Computed values

With RPBE, we obtain for AgCo (11-20) (P-6m2) (8.1 Å thick film) a DOS near EF (about ±0.2 eV) of 1.090 states/eV per atom, a spin polarization near the Fermi level of -71.04 % and a highest spin magnetic moment among all atomic sites of 1.956 μB.
Calculations on AuGaLi2 (F-43m) with r²SCAN yield a DOS near EF (about ±0.2 eV) of 0.282 states/eV per atom and an avg. Fermi velocity vF of 10.87 10⁵ m/s.
Calculations on an O substitutional on Cl (O_Cl) in Ba2BrClF2 (P4mm) (1-in-4 replacement) with PBE+D3(BJ) (remark: doubtful: it includes the strain energy of another functional's geometry) yield a substitution energy of 2.87 eV.
Calculations on a sheet of HfSSe (P3m1) (2 layers) with DFT-LDA yield a cleavage energy Ecl of 0.21 J m⁻².
With DFT-LDA, we obtain for the (010) surface of Cu2InAlO4 (C2/m) (7.5 Å film) a surface energy per unit area of 1.12 J m⁻².
With MACE-MPA-0 (machine-learned potential), we obtain for Li2NbO6Ta (R3) a cell volume per atom of 11.7 Å³/atom.
With r²SCAN, we obtain for Hf2Si8TiV (Cm) a DOS near EF (about ±0.4 eV) of 0.357 states/eV per atom.
Calculations on copper indium sulfide (P6_3/mmc) with r²SCAN yield a cell volume per atom of 22.8 Å³/atom. In the lab, CuInS2 (I-42d) shows a volume of 21.20 Å³/atom (diffraction).
With PET-OMat-S (machine-learned potential), we obtain for AsGa2In2P3 (Cm) a cell volume per atom of 24.2 Å³/atom.
With GGA-PBEsol, we obtain for NbO7Y3 (Cmcm) a hole conductivity effective mass (directional harmonic mean) of 2.002 m₀.
With WC, we obtain for AlC2Ta2Ti (P3m1) (remark: doubtful: it includes the strain energy of another functional's geometry) a heat of formation of -0.72 eV per atom.
With DFT-LDA, we obtain for GaInSb2 (010) (Cm) (11.4 Å thick film) (remark: doubtful: it includes the strain energy of another functional's geometry) a surface energy per unit area of 0.48 J m⁻².